r2SCAN+rVV10 run on BaMgHgAs₂ (space group Pnma, #62) finished: formation enthalpy = -0.83 eV atom⁻¹
r2SCAN+rVV10 run on CsAuS₃ (space group P2₁/m, #11) finished: formation enthalpy = -0.55 eV atom⁻¹
DFT-PBE run on Y₂Co₃Zn₁₄ (space group R-3m, #166) finished: formation enthalpy = -0.24 eV atom⁻¹
DFT-r2SCAN run on Li2CrO4 (space group Pmn21) finished: formation enthalpy = -2.12 eV atom⁻¹ [measured: Li2CrO4 (R-3): formation enthalpy = -331.9 kcal/mol (298 K)]
DFT-HSE06 run on Rb₄CuAuC₄ (space group R-3m, #166) finished: formation enthalpy = 0.23 eV atom⁻¹
r2SCAN+rVV10 run on Cs3AgGe4 (space group Pmmn) finished: formation enthalpy = -0.28 eV atom⁻¹
DFT-r2SCAN run on RbCuHf₂Te₅ (space group Cmcm, #63) finished: formation enthalpy = -0.95 eV atom⁻¹
DFT-HSE06 run on BaPb3O3Cl2 (space group P1) finished: formation enthalpy = -1.56 eV atom⁻¹
DFT-HSE06 run on Hf11Ge5O32 (space group P-4) finished: formation enthalpy = -3.01 eV atom⁻¹
DFT-r2SCAN run on Mn₅CoGa₂ (space group I-42d, #122) finished: formation enthalpy = -0.17 eV atom⁻¹
r2SCAN+U run on alpha-quartz BeF₂ (space group P3₁21, #152) finished: formation enthalpy = -3.52 eV atom⁻¹ [measured: formation enthalpy = -1027 kJ/mol (298 K, Kubaschewski thermochemical tables)]
r2SCAN+rVV10 run on TaTe2 (space group Pmma), no spin finished: formation enthalpy = -0.40 eV atom⁻¹
r2SCAN+rVV10 run on Na₃CuSeCl₂ (space group P6₃/mmc, #194) finished: formation enthalpy = -1.52 eV atom⁻¹
r2SCAN+rVV10 run on Mn₂Ni₂P₂O (space group I4/mmm, #139) finished: formation enthalpy = -0.88 eV atom⁻¹
DFT-r2SCAN run on La₂O₂Te (space group I4/mmm, #139), no spin finished: formation enthalpy = -3.30 eV atom⁻¹
DFT-r2SCAN run on LiCu₃Si (space group Cmcm, #63) finished: formation enthalpy = -0.15 eV atom⁻¹
DFT-r2SCAN run on dolomite-type BaTi(BO₃)₂ finished: formation enthalpy = -3.05 eV atom⁻¹
DFT-PBE run on wurtzite-derived MgGeN₂ finished: formation enthalpy = -0.55 eV atom⁻¹
DFT-r2SCAN run on BaCoO₂ (space group C2/c, #15) finished: formation enthalpy = -1.94 eV atom⁻¹
DFT-r2SCAN run on Cs₃NiO₄ (space group I-42m, #121) finished: formation enthalpy = -1.11 eV atom⁻¹
r2SCAN+D4 run on C₈N₄S₈ (space group P-1, #2) finished: formation enthalpy = 0.26 eV atom⁻¹
r2SCAN+U run on Mg5CoO6 (space group C2/m) finished: formation enthalpy = -2.75 eV atom⁻¹
DFT-r2SCAN run on NiCrO(AsO4) (space group C2/c) finished: formation enthalpy = -1.64 eV atom⁻¹
DFT-r2SCAN run on KCa₂Ta₃O₁₀ (space group Amm2, #38) finished: formation enthalpy = -3.14 eV atom⁻¹
DFT-r2SCAN run on Ca₄Gd₃I₁₇ (space group P1, #1) finished: formation enthalpy = -1.69 eV atom⁻¹
DFT-PBE run on Pb₂(BO₃)Br (space group P321, #150) finished: formation enthalpy = -1.64 eV atom⁻¹
rev-vdW-DF2 run on MgCl₂·H₂O (space group P2₁, #4) finished: formation enthalpy = -1.57 eV atom⁻¹ [measured: MgCl2(H2O) (Pnma): formation enthalpy = -231.15 kcal/mol]
DFT-r2SCAN run on Li₂CdGe (space group I4/mmm, #139) finished: formation enthalpy = -0.26 eV atom⁻¹
r2SCAN+U run on Mg₂CoMnO₄ (space group P2, #3) finished: formation enthalpy = -2.31 eV atom⁻¹
DFT-r2SCAN run on HgCdSe₂ (space group P-4m2, #115) finished: formation enthalpy = -0.51 eV atom⁻¹
r2SCAN+rVV10 run on Tl₃GaF₆ (space group R-3, #148) finished: formation enthalpy = -2.38 eV atom⁻¹
r2SCAN+rVV10 run on RbBe₂F₅ (space group P321, #150) finished: formation enthalpy = -3.46 eV atom⁻¹